Simulation summary

theta-TaN [P-6m2], (11-20) surface, 5.9 Å film by DFT-PBE (remark: doubtful: it includes the strain energy of another functional's geometry) => surface energy 3.36 J/m²
zinc-blende TlBi, (110) slab, thickness t = 19.4 Å by r2SCAN+SOC => E_vac − E_F 4.01 eV
Cd5S3Se2 [R-3m], (11-20) surface, 5.9 Å film by MACE-MPA-0 (machine-learned potential) => surface energy 0.52 J/m²
InSc2N3 [Amm2] by DFT-PBEsol => cell volume per atom 13.7 Å³ per atom
orthorhombic Ta2O5 (tantalum oxide) [Cmmm, orthorhombic] by DFT-PBEsol => cell volume per atom 13.8 Å³ per atom; vs experimental value: Ta2O5 (Pmmm): volume 12.73 Å³/atom (diffraction)
monoclinic In3Ga3Al2N8 (indium gallium aluminum nitride) [Cm, monoclinic] by r2SCAN+rVV10 (remark: doubtful: it includes the strain energy of another functional's geometry) => heat of formation -0.65 eV per atom
Ag [Fm-3m] by DFT (r2SCAN) => cell volume per atom 17.3 Å³ per atom; vs experimental value: volume 17.06 Å³/atom (diffraction)
Ca2N (calcium nitride), (11-20)-oriented slab, approximately 9 Å thick, with Ba on the outermost Ca sites by DFT-PBEsol => mean density of states in a window of roughly ±0.2 eV centred on E_F 0.358 states/eV per atom
tetragonal FeNiO2 (iron nickel oxide) [P4/mmm, tetragonal] by revTPSS (remark: doubtful) => mean density of states in a window of roughly ±0.4 eV centred on E_F 0.660 states/eV per atom, spin polarisation of the electronic states near the Fermi level -93.62 %
trigonal As1 Ga3 P2 [P3m1, trigonal], (11-20) slab, thickness t = 3.9 Å by DFT-PBEsol => IP 5.45 eV
trigonal C1 Ge1 Si4 [P3m1, trigonal], (11-20) slab, thickness t = 3.6 Å by DFT-PBEsol => EA 4.40 eV
orthorhombic Ge1 O8 Si3 [Cmmm, orthorhombic], fluorine substituting for oxygen (F_O) (site 1 of 3), 1 out of 16 by DFT-PBEsol => calculated maximum bandgap in the neighbourhood of the Fermi energy 2.747 eV, calculated occupied-unoccupied gap 0.000 eV
rhombohedral Cd2 Cl1 I3 [R-3m, rhombohedral] by r2SCAN+D3(BJ) => electron band mass 0.46 m_0
hexagonal TaNbC2 (tantalum niobium carbide) [P-6m2, hexagonal] by PET-OMat-S (machine-learned potential) => G_VRH 133.5 GPa, Young's modulus E in the Hill approximation 346.6 GPa, second-order elastic constant C11 497.9 GPa, second-order elastic constant C12 154.2 GPa, second-order elastic constant C13 200.7 GPa, second-order elastic constant C33 468.2 GPa
tetragonal intermetallic TaIrCo2 [P4/mmm, tetragonal], neutral antisite cobalt on the tantalum sublattice (Co_Ta), pure-element reservoirs, 32-atom supercell by DFT (r2SCAN) (remark: doubtful: it includes the strain energy of another functional's geometry) => formation energy E_f 1.26 eV
orthorhombic Sc3In2N5 (scandium indium nitride) [Immm, orthorhombic], (010) slab, thickness t = 9.1 Å by DFT-PBEsol => IP 4.12 eV
cubic As1 In4 P3 [P-43m, cubic] by PBE+D3(BJ) => calculated energy band gap 0.29 eV
orthorhombic Cl1 O1 Ti1 [Pmmn, orthorhombic], free-standing 2D crystal, thickness of 2 layers by DFT (r2SCAN) => mean density of states in a window of roughly ±0.2 eV centred on E_F 0.506 states/eV per atom
Hf2TiC3 [P-3m1] by DFT-PBEsol => lattice parameter a 3.201 Å, lattice parameter c 7.803 Å, ρ 10.57 g cm⁻³, average distance from each atom to its closest neighbor 2.248 Å, minimum distance between any two atoms 2.210 Å
rhombohedral C2 Si1 Ta1 [R3m, rhombohedral], (11-20) slab, thickness t = 8.0 Å by DFT-PBE => average distance from each atom to its closest neighbor 1.912 Å, slab thickness between the outermost nuclei 6.566 Å, minimum distance between any two atoms 1.814 Å
anatase IrO2 [I41/amd], (110) surface, 8.2 Å film by DFT (LDA) => E_vac − E_F 6.50 eV
C14 Laves phase ZrRe2, neutral rhenium vacancy defect (Vac_Re) (site 1 of 2), 36 atoms/cell by DFT-PBEsol (remark: doubtful: the average over energy may be far from the value at the Fermi level itself, and can even change the other way) => mean density of states in a window of roughly ±0.4 eV centred on E_F 0.892 states/eV per atom
orthorhombic InGaAlAs3 (indium gallium aluminum arsenide) [Imm2, orthorhombic], (100) slab, thickness t = 6.2 Å by DFT-PBE => average distance from each atom to its closest neighbor 2.526 Å, slab thickness between the outermost nuclei 4.777 Å, minimum distance between any two atoms 2.480 Å
B2 AlRu [Pm-3m, cubic], (110) slab, thickness t = 4.2 Å by RPBE => calculated energy band gap 0.00 eV; vs experimental value: bulk AlRu (Pm-3m): band gap 0 eV (metallic, no gap)
rhombohedral GaAlP2 (gallium aluminum phosphide) [R3m, rhombohedral], carbon substituting for phosphorus (C_P) (next to 1 Al and 3 Ga), 1 out of 14 by DFT-PBEsol => lattice parameter a 3.803 Å, lattice parameter c 18.76 Å, ⟨d⟩ from the doped site to its 4 NNs 2.009 Å, change in average atomic volume -3.531 %
CdZnO2 [P3m1], neutral Zn vacancy (site 2 of 2), 32-atom cell by DFT-PBE (remark: doubtful: the moment doesn't fit the electron count, so bands are partly filled on this k-mesh) => net spin magnetization integrated over the cell 1.875 Bohr magnetons, largest atomic spin magnetic moment 0.288 Bohr magnetons
NiAs-type CrSb, (10-10) slab, thickness t = 6.7 Å by AM05 (remark: doubtful: it includes the strain energy of another functional's geometry) => surface energy 1.23 J/m²
orthorhombic Al1 B1 N2 [Amm2, orthorhombic] by rVV10 => mean interatomic distance between aluminum and its 3 nearest neighbouring atoms 1.790 Å
AlIn2GaO6 [P-6m2] by DFT (LDA) => calculated maximum bandgap in the neighbourhood of the Fermi energy 1.454 eV, calculated occupied-unoccupied gap 1.454 eV
NaLaTi2O6 [P4/mmm] by HSE03 => calculated energy band gap 3.23 eV
monoclinic In2O3 (indium oxide) [C2/m, monoclinic], (001) slab, thickness t = 6.6 Å by DFT-PBEsol => average distance from each atom to its closest neighbor 2.149 Å, slab thickness between the outermost nuclei 4.455 Å, minimum distance between any two atoms 2.101 Å
hexagonal Hg2 S1 Se1 [P63mc, hexagonal], (10-10) slab, thickness t = 11.3 Å by hybrid DFT (HSE06) => calculated smallest direct gap 0.921 eV